DFT results

When Ga1 Ge1 Sb1 Se1 (space group P3m1) is calculated with rVV10, the volume per atom is 28 Å3/atom.

We ran r²SCAN on wulfenite (lead molybdate) (space group I41/a) (at 12 GPa) and found that its volume per atom is 13 Å3/atom. As measured, PbMoO4 (I41/a) at ambient pressure has a volume of 14.90 Å³/atom (diffraction).

We ran PET-OMAD-S (machine-learned potential) on ordered Cs0.75Rb1.25S (space group Pm) and found that its bulk modulus K is 14 GPa.

When InGa2Bi3 (space group I-4m2) is calculated with SG4, the formation energy from the elements is 0.1 eV per atom.